First-principles data

1. Al (space group R-3m): PET-MAD-S 1.6 (machine-learned potential) volume per atom 23.6 Å³ per atom; vs experiment: Al (Fm-3m): volume = 16.41 Å³/atom (diffraction)
2. WReS3Se (space group P3m1): LDA volume per atom 17.4 Å³ per atom
3. InGa3P4 (space group #38): GFN1-xTB (tight binding) volume per atom 23.2 Å³ per atom
4. 2H-SiC (space group P63mc), -1% uniaxial strain along [11-20]: EDIP (force field) volume per atom 10.3 Å³ per atom; vs experiment: unstrained SiC (P63mc): volume = 10.34 Å³/atom (diffraction)
5. YScIn2O6 (space group P-3m1): GGA-PBE volume per atom 13.8 Å³ per atom
6. Fe2SSe (space group #99): rev-vdW-DF2 volume per atom 17.0 Å³ per atom
7. Hf8C3N3 (space group #8), Cm-type order, 67% pairs of dissimilar atoms: SevenNet-0 (machine-learned potential) volume per atom 13.9 Å³ per atom
8. rutile MoO2 (space group P42/mnm): rev-vdW-DF2 volume per atom 11.0 Å³ per atom; vs experiment: volume = 11.02 Å³/atom (diffraction)
9. CoNi3Si8 (space group #166), -1% strain applied along the [100] axis: CHGNet 0.3.0 (machine-learned potential) volume per atom 13.1 Å³ per atom
10. HfZr2TiO8 (space group #3): r²SCAN volume per atom 13.5 Å³ per atom
11. Li2PbNAs (space group #123), +1% isotropic strain within the (001) plane: LDA volume per atom 15.5 Å³ per atom
12. WMo2 (space group I4/mmm): PET-OMAD-S (machine-learned potential) volume per atom 15.5 Å³ per atom